Simulation summary

formula; space group; expt.; theory; volume [Å³/atom]
Cd4S3Se; R3m; -; Stillinger-Weber (force field); 26
ZnO (zinc(II) oxide); R3m; ZnO (P63mc): volume 11.90 Å³/atom (298 K, diffraction); PET-OMAD-S (machine-learned potential); 12